Calculated properties

Formula & Symmetry & experimental value & Functional & Result \\
\hline
Na2MnSnCl6 & R3 & - & HISS & Debye temperature from elastic constants 224.8 K \\
half-Heusler NbFeSb & - & thermal conductivity 17 W/(m K) (polycrystal, 295 K) & PBEsol & minimum optical phonon frequency ω_min at the Γ point (imaginary modes negative) 211.6 cm⁻¹; average lattice thermal conductivity at 300 K 27.88 W/m·K; κl,avg (300 K, no isotope scattering) 28.14 W/m·K \\